Computed values

When zinc-blende gallium monoarsenide (+1.5% biaxial strain parallel to (110)) is calculated with MACE-MPA-0 (machine-learned potential) (remark: without LO-TO splitting), the ω_max(Γ) is 242 cm^-1. Experimentally, unstrained GaAs (F-43m) has a highest zone-centre phonon of 269.1 cm⁻¹ (polycrystal, 295 K, micro-Raman).

We ran MACE-MPA-0 (machine-learned potential) on Hf3Si3N8 (space group Pm) (remark: without LO-TO splitting) and found that its ω_max(Γ) is 798 cm^-1.

When Ge5 Si9 (space group R3m, rhombohedral) is calculated with Tersoff (force field) (remark: without LO-TO splitting), the ω_max(Γ) is 515 cm^-1.

We ran PBE on Al1 In2 N3 (space group P3m1, trigonal) (remark: without LO-TO splitting) and found that its ω_max(Γ) is 744 cm^-1.

When Ni2 Pt1 (space group I4/mmm, tetragonal) is calculated with PET-OMat-S (machine-learned potential) (remark: without LO-TO splitting), the ω_max(Γ) is 254 cm^-1.

When Ag1 Cl2 Li1 (space group R3̄m, rhombohedral) (uniaxial strain ε = -0.8% along [11̄00]) is calculated with PBEsol (remark: without LO-TO splitting), the ω_max(Γ) is 277 cm^-1.

We ran PBE+D3 on sodium iodide (space group Fm3̄m, cubic) (remark: without LO-TO splitting) and found that its ω_max(Γ) is 125 cm^-1. Measurements on NaI (Fm-3m) find a highest zone-centre phonon of 115 cm⁻¹ (film, far-infrared transmission).

When wurtzite gallium mononitride (space group P6₃mc, hexagonal) (pressurized to 16 GPa) is calculated with PBEsol (remark: without LO-TO splitting), the ω_max(Γ) is 745 cm^-1. When GaN (P63mc) at ambient pressure is measured, the highest zone-centre phonon is 692 cm⁻¹ (300 K, inelastic x-ray scattering).

We ran PBE on a 2D form of S1 Se1 Sn1 (remark: without LO-TO splitting) and found that its ω_max(Γ) is 311 cm^-1.

When Mn1 Nb1 V1 (space group Imma, orthorhombic) is calculated with MACE-MPA-0 (machine-learned potential) (remark: without LO-TO splitting), the ω_max(Γ) is 274 cm^-1.

When Al1 In1 O3 (space group R32, rhombohedral) is calculated with SevenNet-0 (machine-learned potential) (remark: without LO-TO splitting), the ω_max(Γ) is 639 cm^-1.

When Al1 Ga1 N4 Sc2 (space group Cm, monoclinic) is calculated with PET-OMat-S (machine-learned potential) (remark: without LO-TO splitting), the ω_max(Γ) is 674 cm^-1.

We ran BLYP on AlGaN2 (space group P3m1) (remark: without LO-TO splitting) and found that its ω_max(Γ) is 666 cm^-1.

We ran MACE-MPA-0 (machine-learned potential) on Mg1 Sb2 Sn1 (space group Ima2, orthorhombic) (remark: without LO-TO splitting) and found that its ω_max(Γ) is 217 cm^-1.

When N2 O1 Ti2 (space group Cmc2₁, orthorhombic) is calculated with PBEsol (remark: without LO-TO splitting), the ω_max(Γ) is 870 cm^-1.

When wurtzite boron nitride ((0001) plane strained biaxially by +1.5%, remaining dimensions unchanged) is calculated with PBE (remark: without LO-TO splitting), the ω_max(Γ) is 1096 cm^-1. As measured, unstrained BN (hexagonal, AA' stacking, P63/mmc) has a highest zone-centre phonon of 1367 cm⁻¹ (infrared spectroscopy).

We ran PBE on wurtzite aluminium antimonide (+0.5% biaxial strain parallel to (112̄0)) (remark: without LO-TO splitting) and found that its ω_max(Γ) is 308 cm^-1. Measurements on unstrained AlSb (F-43m) find a highest zone-centre phonon of 319 cm⁻¹ (infrared reststrahlen reflectivity).

When a 2D form of lanthanum tritelluride is calculated with PBEsol (remark: without LO-TO splitting), the ω_max(Γ) is 188 cm^-1.

When manganese monoselenide (space group P6₃/mmc, hexagonal) (uniaxial strain ε = +1% along [0001]) is calculated with PBEsol (remark: without LO-TO splitting), the ω_max(Γ) is 195 cm^-1.

We ran PBEsol on NaYS2 (space group R-3m) (remark: without LO-TO splitting) and found that its ω_max(Γ) is 272 cm^-1. As measured, NaYS2 (R-3m) has a highest zone-centre phonon of 279 cm⁻¹ (powder, Raman).

We ran PBE on cubic diamond (carbon) (+2.4% biaxial strain parallel to (001)) (remark: without LO-TO splitting) and found that its ω_max(Γ) is 1266 cm^-1. Measurements on unstrained C (diamond, Fd-3m) find a highest zone-centre phonon of 1332 cm⁻¹ (single crystal, T2g, Raman).

We ran SevenNet-l3i5 (machine-learned potential) on SnCdZn2O4 (space group P1) (remark: without LO-TO splitting) and found that its ω_max(Γ) is 473 cm^-1.

When Al2 O6 Sr1 Zr1 (space group I4̄2m, tetragonal) is calculated with rigid-ion Morse (force field) (remark: without LO-TO splitting), the ω_max(Γ) is 886 cm^-1.

We ran PET-OMAD-S (machine-learned potential) on Cs2 I6 Pb1 Sn1 (space group P4/m, tetragonal) (remark: without LO-TO splitting) and found that its ω_max(Γ) is 109 cm^-1.

When Ge5 Si3 (space group P4̄3m, cubic) (-0.5% biaxial strain parallel to (001)) is calculated with GFN1-xTB (tight binding) (remark: without LO-TO splitting), the ω_max(Γ) is 330 cm^-1.

We ran PET-OMat-S (machine-learned potential) on As2 Ga1 In2 Sb1 (space group Imm2, orthorhombic) (remark: without LO-TO splitting) and found that its ω_max(Γ) is 231 cm^-1.

When Al2 Ga1 Lu1 O6 (space group R3, rhombohedral) is calculated with MACE-MPA-0 (machine-learned potential) (remark: without LO-TO splitting), the ω_max(Γ) is 679 cm^-1.

When In4BP3Sb2 (space group R3m) is calculated with PET-OMat-S (machine-learned potential) (remark: without LO-TO splitting), the ω_max(Γ) is 498 cm^-1.

We ran PET-OMAD-S+D3(BJ) (machine-learned potential) on Al1 As3 Ga2 (space group P3m1, trigonal) (remark: without LO-TO splitting) and found that its ω_max(Γ) is 370 cm^-1.

We ran r2SCAN on beryllium dibromide (space group P3₁21, trigonal) (remark: without LO-TO splitting) and found that its ω_max(Γ) is 529 cm^-1. In the lab, BeBr2 (Ibam) shows a highest zone-centre phonon of 585 cm⁻¹ (powder, Raman spectroscopy).

When As1 O6 Pb1 Sb1 (space group P312, trigonal) (-1% biaxial strain parallel to (0001)) is calculated with PBE (remark: without LO-TO splitting), the ω_max(Γ) is 660 cm^-1.

When a 2D form of Mo1 S4 W1 (+3% in-plane uniaxial strain perpendicular to the shortest lattice vector, other dimensions fixed) is calculated with PET-OMat-S (machine-learned potential) (remark: without LO-TO splitting), the ω_max(Γ) is 440 cm^-1.